Computed values

Task: estimate the DFT (PBE) result for MgZn3Te4 (P3m1) (on the lattice of CdZn3Te4).
Answer: mean nearest-neighbor separation 2.706 angstrom and average nearest-neighbor distance at the 4-coordinate Mg site 2.788 angstrom

Q: What does RPBE give for an isolated sheet of Ge1 Se1 (+3% biaxial strain in its plane) (remark: doubtful: it relaxed to a cell whose proportions differ from the given one's by over 8%)?
A: The minimum optical phonon frequency ω_min at the Γ point (imaginary modes negative) is 71.00 cm⁻¹.

Task: estimate the BLYP result for MgY2NiAg (Cmmm) (+4.5% biaxial strain in the (100) plane, other dimensions held).
Answer: E_strained − E_unstrained 36.73 meV atom⁻¹ and avg. in-plane stress (+ = tension) 5.027 GPa

Q: What does DFT (PBE) give for an isolated sheet of Mo1 O3 (-0.5% uniaxial strain in its plane, at right angles to a shortest lattice vector)?
A: The E_strained − E_unstrained is 0.183 meV atom⁻¹ and the σ2D (uniaxial, tensile positive) is -0.448 N/m.

Q: What does hybrid DFT (HSE06) give for an isolated sheet of Mo1 S1 Se1?
A: The theoretical minimum vertical band gap is 2.034 eV.

Q: What does PBE+D3(BJ) give for Mo4 S10 W1 (Cm) (+1% biaxial strain in the (100) plane)?
A: The average volume per atom is 17 A^3/atom.

Q: What does DFT (PBE) give for NiAg (R-3m) (+3% biaxial strain in the (11-20) plane)?
A: The average volume per atom is 15 A^3/atom.

In the lab, TiO2 (P42/mnm) shows a volume of 10.41 Å³/atom (diffraction).
Task: estimate the DFT (PBEsol) result for fluorite TiO2 (Fm-3m).
Answer: average volume per atom 9 A^3/atom

Q: What does r2SCAN+D3(BJ)-ATM give for Al4 As2 P1 Sb1 (Amm2)?
A: The average volume per atom is 24 A^3/atom.

Task: estimate the PBE+U result for Li4VReO6 (C2/c).
Answer: average volume per atom 9 A^3/atom

Task: estimate the DFT (PBEsol) result for LiC (Immm) (+1.5% biaxial strain in the (001) plane) (remark: doubtful).
Answer: maximum first-shell bond length around lithium 2.538 angstrom

Task: estimate the PBE0@PBE result for GaAl4P5 (Imm2) (+1% uniaxial strain along [010], other dimensions held).
Answer: theoretical minimum vertical band gap 2.935 eV

Task: estimate the DFT (PBEsol) result for Al1 Cu2 Ga1 O4 (P-3m1).
Answer: minimum optical phonon frequency ω_min at the Γ point (imaginary modes negative) 60.94 cm⁻¹, direction-averaged optical dielectric constant 5.787, long-wavelength refractive index n∞ averaged over polarisation directions 2.406 and birefringence (ne − no) -0.320

Q: What does PET-MAD-S 1.6 (machine-learned potential) give for Ba2 I2 O1 (Ibam) (-0.75% biaxial strain in the (001) plane)?
A: The E_strained − E_unstrained is 0.645 meV atom⁻¹ and the avg. in-plane stress (+ = tension) is -0.372 GPa.

Q: What does DFT (r2SCAN) give for Pb3Zr2O7 (I4/mmm) (at 3 GPa)?
A: The volumetric strain is -1.929 %.

As measured, Si (phase not stated) has a smallest direct gap of 3.4 eV (4.2 K, at the Γ point).
Task: estimate the DFT (PBEsol) result for 4H-Si.
Answer: theoretical minimum vertical band gap 1.207 eV

Task: estimate the GLLB-SC result for MgCdS2 (R-3m).
Answer: theoretical band gap 2.8 eV

Q: What does DFT (PBEsol) give for Pb4HfZrSn2O12 (Amm2) (-1% biaxial strain in the (100) plane)?
A: The average volume per atom is 14 A^3/atom.

Q: What does PET-OMat-S+D3(BJ) (machine-learned potential) give for Sb4 Se3 Te3 (P-1)?
A: The bulk modulus B is 31 GPa.

Task: estimate the DFT (LDA) result for N4 Nb2 Ta1 Ti1 (P3m1).
Answer: density of states within about 0.2 eV of the Fermi energy 0.257 states/eV per atom

Task: estimate the vdW-DF-cx result for La1 Nb1 O6 Pb2 (Pmm2).
Answer: effective mass of electrons 0.42 m_0

Task: estimate the DFT (PBEsol) result for N2 Nb1 Ta1 (P-6m2).
Answer: average volume per atom 11 A^3/atom

Task: estimate the HSE06@PBE result for Mg1 O6 Sn5 (P4mm).
Answer: theoretical band gap 0.9 eV

Task: estimate the r2SCAN+D3(BJ) result for Hf1 Pt1 S4 (P2/m).
Answer: theoretical band gap 1.0 eV